Calculated properties

According to HSE06, Ga2B2P3Sb (P3m1) has a calculated band-gap energy of 0.0 eV.

According to r²SCAN+SOC, AlWMoNb (P4/mmm) ((2,2) superlattice) has a calculated band-gap energy of 0.0 eV.

As measured, SnSeS (alloy, P-3m1) has a band gap of 1.59 eV (nanostructure, diffuse reflectance). At the TASK level, SnSeS (Pc) ((2,2) superlattice) shows a calculated band-gap energy of 2.8 eV.

According to LAK, Pd4Si (Cmmm) has a calculated band-gap energy of 0.0 eV.